Computed values

## ZnO [F-43m]
HSE06@PBE results
calculated lowest direct band-gap energy E_dir: 2.442 eV
experimental value: band gap 3.27 eV (zinc blende)

## Ga3P2Sb [Imm2]
MACE-MPA-0 (machine-learned potential) results
cell volume per atom: 23 Å³ per atom

## low cristobalite (silicon(IV) oxide)
DFT-LDA results
CBM effective mass: 0.53 m₀
experimental value: SiO2 (amorphous): electron mass 0.5 m_e (film, tunnelling effective mass, thermally grown thin oxide, Fowler-Nordheim tunnelling)

## titanium(III) nitride [P63/mmc]
DFT (PBEsol) results
lowest optical-branch frequency at the BZ center (negative for an imaginary mode): 247.5 cm⁻¹

## Ca4VCr2O10 [Cm]
PBE+U results
maximum local spin moment: 2.480 Bohr magnetons

## ordered In0.75Al0.25N [Cmmm]
DFT-LDA results
CBM effective mass: 0.29 m₀

## GaSbSe2Te, sheet
DFT (PBEsol) results
mean NN distance: 2.718 Å
thickness t measured between outermost atomic centres: 6.719 Å
lattice parameter along the a axis: 3.935 Å
⟨dNN⟩ (Ga site, 6-fold coordination): 2.752 Å

## Ta5NbN6 [P-62m]
DFT (r2SCAN) results
electronic DOS in a window of about ±0.4 eV centered on the Fermi energy: 0.097 states/eV per atom

## NbMoSe3Te [P3m1]
rev-vdW-DF2 results
remark: doubtful
electronic DOS in a window of about ±0.4 eV centered on the Fermi energy: 0.450 states/eV per atom
spin polarisation near the Fermi level: -2.46 %
maximum local spin moment: 0.158 Bohr magnetons

## ordered In0.5Ga0.5Se [P-6m2], +1.6% isotropic strain within the (0001) plane
HSE06@PBE results
calculated band gap: 0.9 eV

## InGaNSb [Cm]
PET-MAD-S 1.6 (machine-learned potential) results
cell volume per atom: 20 Å³ per atom

## Si3Sb4 [Fd-3m]
DFT (PBEsol) results
remark: doubtful
electronic DOS in a window of about ±0.4 eV centered on the Fermi energy: 0.562 states/eV per atom

## BaCaSi4 [P-3m1]
PET-OMat-S (machine-learned potential) results
remark: without LO-TO splitting
top zone-centre optical mode: 414 cm⁻¹

## Ag10Cu2Sn3Sb [Pm], +0.8% uniaxial deformation along [010]
DFT (r2SCAN) results
distance from Sn to its farthest first-shell neighbor: 3.072 Å
⟨ε⊥⟩: -0.323 %

## Ni3Sn4 [C2/m], +1% isotropic strain within the (001) plane
DFT (PBE) results
cell volume per atom: 19 Å³ per atom
experimental value: unstrained Ni3Sn4 (C2/m): volume 17.86 Å³/atom (diffraction)

## W2SSe2Te [Cm], sheared by +1.2% between the [001] and [010] axes
r2SCAN+D3(BJ) results
elastic strain energy: 0.731 meV/atom
shear component of the stress tensor: 0.920 GPa

## Si2N2O [Cmc21], -3% biaxial strain in the (010) plane
PET-OMat-S+D3(BJ) (machine-learned potential) results
elastic strain energy: 20.40 meV/atom
avg. in-plane stress (+ = tension): -9.064 GPa

## Tl2CdGeTe4 [I-42m], +2% [001] uniaxial strain, lateral dimensions fixed
PET-MAD-S 1.6 (machine-learned potential) results
lowest optical-branch frequency at the BZ center (negative for an imaginary mode): 19.49 cm⁻¹

## WSSe [P-3m1], +0.75% uniaxial deformation along [11-20]
MS2 results
calculated band gap: 0.8 eV
experimental value: WSSe (P3m1): optical gap 1.9 eV (film, 1 layer, 0 K, photoluminescence)

## BaCdSb2 [I4/mmm], -4.5% isotropic strain within the (001) plane
DFT (PBE) results
calculated band gap: 0.0 eV

## Hf2CSn MAX phase [P63/mmc]
DFT (PBE) results
cell volume per atom: 18 Å³ per atom

## HgSbSe2 [R-3m]
DFT (r2SCAN) results
electronic DOS in a window of about ±0.2 eV centered on the Fermi energy: 0.483 states/eV per atom
mean magnitude of the group velocity on the Fermi surface: 6.923 10⁵ m/s

## MnPt6Ni5 [P4/mmm], (001) biaxial strain, ε∥ = +2%, ε⊥ = 0
PET-OMat-S (machine-learned potential) results
elastic strain energy: 10.04 meV/atom
avg. in-plane stress (+ = tension): 3.754 GPa

## NiFe [P2/m], +2.25% shear strain between [100] and [010]
vdW-DF-cx results
net magnetic moment μ: 1.6 μB per atom
experimental value: unstrained Fe0.5Ni0.5 (alloy, Fm-3m): saturation moment per atom 1.65 μB (magnetisation)